When CeZn$_{5}$ (No. 191) (+2.4% biaxial strain in the (11-20) plane, other dimensions held) is calculated with PBEsol, the net spin moment is 0.11 μB/atom.

We ran LDA on ZnIn$_{2}$GeO$_{6}$ (No. 148) and found that its theoretical direct gap E$_{g}$,dir is 1.080 eV.

When epsilon-Bi$_{2}$O$_{3}$ (No. 56) (+0.5% biaxial strain in the (100) plane) is calculated with CHGNet 0.3.0 (machine-learned potential), the total energy per atom referenced to zero strain is 0.121 meV atom⁻¹ and the average in-plane normal stress (+ tensile, − compressive) is 0.225 GPa.

We ran PET-OMat-S (machine-learned potential) on α-AlH$_{3}$ and found that its V/N is 8.7 Å³ per atom. In the lab, AlH3 (Pnnm) shows a volume of 9.52 Å³/atom (293 K, diffraction).

We ran LAK on ordered Ta$_{5}$Ge$_{1.5}$Si$_{1.5}$ (No. 42) and found that its V/N is 16.6 Å³ per atom.

When NaCl-type LaTe is calculated with LDA, the ρ is 6.934 g/cm³, the average nearest-neighbour interatomic distance is 3.172 Å, the lattice parameter a is 6.344 Å and the mean bond length between the Te site and its 6 nearest neighbours is 3.172 Å. When LaTe (Fm-3m) is measured, the density is 6.68 g/cm³ (cubic, theoretical density) and a = 6.422 Å (diffraction).

We ran EAM (force field) on Co$_{3}$NiFe$_{4}$ (No. 229) and found that its polycrystalline longitudinal sound velocity is 5.519 km s⁻¹, its aggregate shear-wave velocity V$_{S}$ is 2.712 km s⁻¹ and its Debye temperature from elastic constants is 402.7 K.

When tetragonal TlInTe$_{2}$ is calculated with r²SCAN (remark: without LO-TO splitting), the top zone-centre optical mode is 186 cm^-1.

When Pd$_{4}$PbSi (No. 59) (on the lattice of Pd4GeSi) is calculated with PBE, the average nearest-neighbour interatomic distance is 2.413 Å and the mean bond length between the Pb site and its 11 nearest neighbours is 2.811 Å.

We ran PBEsol on BeO (No. 136) (+2% biaxial strain in the (001) plane, other dimensions held) (remark: without LO-TO splitting) and found that its top zone-centre optical mode is 943 cm^-1. Experiment gives unstrained BeO (bromellite, P63mc) a highest zone-centre phonon of 1097 cm⁻¹ (Raman).

When ScNi$_{5}$ (No. 191) is calculated with PBE, the V/N is 12.9 Å³ per atom. In the lab, it shows a volume of 12.34 Å³/atom (diffraction).

When HfZrTiN3 (P-3m1) (P-3m1 order with 33% unlike pairs) is calculated with r²SCAN (remark: doubtful: it includes the strain energy of another functional's geometry), the relative energy vs. P3m1 ordering is 0.007 meV atom⁻¹.